Simulation summary

According to PBE, V6O13 in C2/m has an incompressibility of 161 GPa.
According to PBE+D3, CaAlSiN3 in Cc, #9 has an atomic volume of 12 Å³/atom.
At the BEEF-vdW level, titanite (CaTiSiO5) in C2/c, #15 shows an enthalpy of formation of -3.1 eV per atom. Experimentally, CaTiSiO5 (sphene) has a formation enthalpy of -2603 kJ/mol (298.15 K).
At the optB88-vdW level, full-Heusler Ru2VGe shows a site-resolved spin magnetic moment of V of 0.98 μB.
According to B3LYP, kyawthuite (BiSbO4) has a static ε_r of 18. In the lab, it shows a static permittivity of 19.3 (powder, microwave dielectric measurement).
At the LC-ωPBE level, Ag2PdO2 in Immm, #71 (structure from r2SCAN relaxation) shows a calculated minimum vertical gap between the valence and conduction bands of 7.16 eV.
At the r2SCAN0 level, 2H-MoSe2 shows an incompressibility of 37 GPa. As measured, it has a bulk modulus of 45.7 GPa (2H, high-pressure X-ray diffraction).
According to r2SCAN+D3, marshite (CuI) has a static ε_r of 7. Measurements on CuI (F-43m) find a static permittivity of 6.5.